Calculated properties

PBEsol run on trigonal Cu2BiGaO4 in P-3m1 finished: volume = 13.6 Å³/atom
HSE06@PBE run on platinum ditelluride (PtTe2), two-dimensional structure, both in-plane lattice constants changed by +2% finished: ionization potential = 5.14 eV
LDA run on rhombohedral Mg2AsI in R3m finished: calculated band gap = 0.64 eV
r2SCAN run on WGeSi in Amm2, +2% uniaxial strain along [010] finished: volume = 14.4 Å³/atom
revTPSS run on α-rhodium sesquioxide, (10-10) in-plane biaxial strain of +1.5% finished: hole mass (harmonic mean over directions) = 2.796 m_e
PET-OMAD-S (machine-learned potential) run on cubic Mo6PtSi in Pm-3 finished: lowest optical phonon at the zone centre (negative if imaginary) = 119.6 cm⁻¹
PET-MAD-S 1.6 (machine-learned potential) run on monoclinic BeCd2HgTe4 in Pm (remark: without LO-TO splitting) finished: highest zone-center phonon = 421 cm-1
r2SCAN run on trigonal ordered Ga0.5Al0.5N in P3m1, (0001)-plane biaxial strain: +2%, cell clamped out of plane finished: energy relative to the unstrained cell = 13.23 meV/atom, mean in-plane stress, positive in tension = 9.460 GPa
r2SCAN run on monoclinic ordered Ge0.25Si0.75O2 in C2/m finished: electron effective mass = 0.47 m_e
PET-OMAD-S (machine-learned potential) run on trigonal Zr2Si4C3Ge3 in P3m1 finished: bulk modulus = 106 GPa
PBEsol run on CuAu-ordered GaP0.5As0.5, uniaxial [001] strain of +0.5% finished: mean transverse strain = -0.149 %
WC run on rhombohedral NaAuBr2 in R-3m, P = 1 GPa (remark: doubtful) finished: hole mass (harmonic mean over directions) = 0.936 m_e
PBE run on orthorhombic BaPbSn2O6 in Amm2 finished: electron effective mass = 0.22 m_e
PET-OMat-S (machine-learned potential) run on tetragonal ordered CoGe0.4Si0.6 in P4/mmm, P = 4 GPa finished: volume = 11.3 Å³/atom
PET-MAD-S 1.6 (machine-learned potential) run on anatase titania, (001)-plane biaxial strain: +3%, cell clamped out of plane (remark: without LO-TO splitting) finished: highest zone-center phonon = 533 cm-1 [experiment: unstrained TiO2 (anatase, I41/amd): highest zone-centre phonon 639 cm⁻¹ (powder, Raman)]
revTPSS run on tetragonal manganese aluminum (MnAl) in P4/mmm finished: density of states within about 0.2 eV of the Fermi level = 0.509 states/eV per atom, mean Fermi velocity = 4.830 10⁵ m/s, spin polarisation near the Fermi level = -40.59 %, largest spin moment on one atom = 2.323 μB [experiment: MnAl (τ, P4/mmm): ordered moment 1.94 μB (for Mn)]
PBEsol run on cubic perovskite cesium cadmium fluoride, (001) in-plane biaxial strain of -2% finished: mean in-plane stress, positive in tension = -2.808 GPa
PBE run on cubic Tl3PBr6 in Fm-3m finished: hole mass (harmonic mean over directions) = 0.067 m_e
PBEsol run on trigonal RuCoNiSi6 in P3m1 finished: volume = 13.4 Å³/atom
r2SCAN run on BaAlGe in P-6m2, +2.25% biaxial strain in the (0001) plane, other dimensions held finished: density of states within about 0.2 eV of the Fermi level = 0.491 states/eV per atom, mean Fermi velocity = 4.948 10⁵ m/s, energy relative to the unstrained cell = 11.10 meV/atom, mean in-plane stress, positive in tension = 2.736 GPa
PBEsol run on cubic ordered InSb0.75P0.25 in P-43m finished: shear modulus (Hill average) = 22.43 GPa, Young's modulus (Hill average) = 58.13 GPa, elastic constant C11 = 67.82 GPa, elastic constant C12 = 37.19 GPa, elastic constant C44 = 28.98 GPa, Poisson's ratio (Hill average) = 0.296
SevenNet-0 (machine-learned potential) run on orthorhombic ordered PbS0.5Se0.5 in Pmm2 finished: formation energy = -0.55 eV/atom
r2SCAN run on monoclinic ordered Ta0.4Nb0.6P in C2/m, cell parameters taken from Ta2Nb3As5 finished: density of states within about 0.2 eV of the Fermi level = 0.753 states/eV per atom
PET-OMat-S+D3(BJ) (machine-learned potential) run on In5P4As in I-4 finished: lowest optical phonon at the zone centre (negative if imaginary) = 66.65 cm⁻¹
PBE run on Sr2TaSnO6 in P4/mmm finished: density = 6.636 g/cm³, mean distance to the nearest neighbour = 2.201 Å, lattice constant a = 4.134 Å, lattice constant c = 8.357 Å, mean distance from the Ta site to its 6 nearest neighbours = 2.033 Å
PBE run on hexagonal NbMo3N4 in P-6m2, (0001) in-plane biaxial strain of -0.5% finished: lattice constant a = 2.865 Å, lattice constant c = 22.96 Å, density = 8.888 g/cm³, mean distance to the nearest neighbour = 2.185 Å, shortest distance from Mo to its first shell of neighbours = 2.180 Å, longest distance from Mo to its first shell of neighbours = 2.183 Å
LDA (VWN) run on monoclinic Hf2Ta3C5 in C2/m, cell parameters taken from Ti2Ta3C5 finished: calculated band gap = 0.00 eV
MACE-MPA-0 (machine-learned potential) run on orthorhombic CoNi3Si8 in Cmmm finished: volume = 13.3 Å³/atom
PBE run on rhombohedral LaBiFe2O6 in R3, (11-20) in-plane biaxial strain of -4.5% finished: electron effective mass = 1.44 m_e
LDA run on FePtPdNi in Pmmm, +1.5% biaxial strain in the (010) plane finished: density of states within about 0.2 eV of the Fermi level = 0.951 states/eV per atom, mean Fermi velocity = 3.062 10⁵ m/s, spin polarisation near the Fermi level = -57.94 %, largest spin moment on one atom = 3.114 μB, energy relative to the unstrained cell = 4.701 meV/atom, mean in-plane stress, positive in tension = 3.989 GPa
PBE+U run on monoclinic V4CdO8 in C2/m finished: formation energy = -2.27 eV/atom
PET-OMat-S+D3(BJ) (machine-learned potential) run on A-type Y2O3 in P-3m1 finished: volume = 13.5 Å³/atom [experiment: Y2O3 (Ia-3): volume 14.81 Å³/atom (diffraction)]